compound; space group; system; observed; method; volume per atom [Å³/atom]
spinel MgIn2O4; Fd-3m; at 10 GPa; -; PBEsol; 12
Fe3RhN (iron rhodium nitride); Pm-3m; (111) biaxial strain, ε = -1.6%; -; LDA; 10
δ-AuSn; P63/mmc; -; volume 22.35 Å³/atom (diffraction); r²SCAN; 23
ZrMoSe3Te; P3m1; -1.6% biaxial strain in the (0001) plane; -; r²SCAN+rVV10; 24